| crystal | symmetry | case | functional | remark | calculated bandgap [eV] | measured |
|---|---|---|---|---|---|---|
| Mg₂GeTiO₆ | Cc, #9 | - | DFT-LDA | - | 3.58 | - |
| Sn₂CSi₅ | Cm, #8 | - | HSEsol | - | 0.00 | - |
| hafnium silicate | Cmmm, #65 | - | GW (G0W0@PBE) | - | 3.75 | HfSiO4 (amorphous): band gap 6.0 eV |
| ordered W₀.₂₅Mo₀.₇₅O₃ | - | 2D sheet, +2% in-plane uniaxial strain perpendicular to the shortest lattice vector | DFT-LDA | - | 0.00 | - |
| K₂TlAlBr₆ | Fm3̄m, #225 | - | SCAN | - | 3.01 | - |
| α-tin | - | under uniaxial strain of +1.6% in the [001] direction, other dimensions fixed | PBE+D3(BJ) | - | 0.00 | unstrained Sn (Fd-3m): band gap 0 eV (at an unstated temperature) |
| Li₂CdSiS₄ | I4̄, #82 | under uniaxial strain of -3% in the [001] direction, other dimensions fixed | HSE06@PBE | - | 4.29 | unstrained Li2CdSiS4 (orthorhombic, Pmn21): band gap 3.76 eV |
| ordered Ga₀.₇₅In₀.₂₅Sb | R3m, #160 | - | GGA-PBEsol | - | 0.00 | Ga0.75In0.25Sb (alloy, F-43m): band gap 0.5 eV (polycrystal, 300 K, electrical and optical) |
| ordered ZrGe₀.₅Si₀.₅O₄ | R3m, #160 | P = 1.5 GPa | HSE06@PBE | - | 6.29 | - |
| Ge₂VSbTe₅ | P3m1, #156 | -1.5% (0001) biaxial strain | HSE06 hybrid DFT | doubtful: the run may have ended in a false, metastable or unconverged electronic or spin state | 0.00 | - |
| In₅P₂AsBi₂ | Cm, #8 | constrained to the In₅P₂AsSb₂ lattice | HSEsol | - | 0.00 | - |
| PbSb | P6̄m2, #187 | constrained to the PbBi lattice | GGA-PBE | - | 0.00 | unstrained PbSb (phase not stated): band gap 0 eV (a metal, no gap) |
| ordered Sn₀.₅Ge₀.₅AlO₃ | R3, #146 | +1.2% (0001) biaxial strain | PBE0@PBE | - | 3.04 | - |
| ZrNb₂N₃ | P6̄2m, #189 | - | GGA-PBE | - | 0.00 | - |
| ordered Ge₀.₂₅Si₀.₇₅ | Pmn2₁, #31 | +0.75% (001) biaxial strain | GGA-PBEsol | - | 0.31 | - |
| CdBr2 | P63mc | - | HSE06 hybrid DFT | - | 4.02 | CdBr2 (R-3m): band gap 4.47 eV |
| lithium niobite | P6₃/mmc, #194 | +3% (0001) biaxial strain | DFT-LDA | - | 1.45 | - |
| RbAu₃Se₂ | P3̄m1, #164 | - | GW (G0W0@LDA) | - | 2.45 | - |
| ZrHfS4 | P-4m2 | - | GGA-PBE | - | 0.83 | - |
| ZrTa₄W₃C₈ | R3m, #160 | - | TPSS | - | 0.00 | - |
| 4H-SiC | P63mc | -1.2% biaxial strain in the (0001) plane | GW (G0W0@PBE) | - | 3.04 | unstrained SiC (4H, P63mc): band gap 3.26 eV (300 K) |
| Sc3Al2N5 | C2/m | - | DFT-LDA | - | 0.39 | - |
| TaNbO₅ | Pm, #6 | under uniaxial strain of -1% in the [001] direction | r2SCAN meta-GGA | - | 2.46 | - |
| MgTa₁₁Si₈ | P4/m, #83 | - | AM05 | - | 0.00 | - |
| Sr₂PdMgO₄ | P4/mmm, #123 | - | GGA-PBEsol | - | 0.00 | - |
| zinc-blende CdTe | F-43m | -1.5% biaxial strain in the (001) plane | HSE06@PBE | - | 1.34 | unstrained CdTe (F-43m): band gap 1.45 eV (bulk) |
| La2TaNbO8 | P2 | +1% uniaxial strain along [001], other dimensions held | PBE0 | - | 5.82 | - |
| InTe | P63/mmc | - | DFT-LDA | doubtful: the gap is so narrow that the bands may be crossed or inverted | 0.11 | InTe (P63/mmc): band gap 1.8 eV (film, 2 layers, scanning tunnelling spectroscopy) |
| defect chalcopyrite zinc thiogallate | I4̄, #82 | -1% (001) biaxial strain | GGA-PBEsol | - | 2.25 | - |
| Ni₃Cu₃Sn₂ | Pm, #6 | sheared by +4.5% between the [010] and [001] axes | GGA-PBEsol | - | 0.00 | - |
| CuAu-ordered Ga2AsSb | P-4m2 | - | HSE06 hybrid DFT | - | 0.47 | GaAs0.5Sb0.5 (alloy, F-43m): band gap 0.81 eV |
| PdIrSi | Amm2, #38 | constrained to the PdNiSi lattice | revPBE | - | 0.00 | - |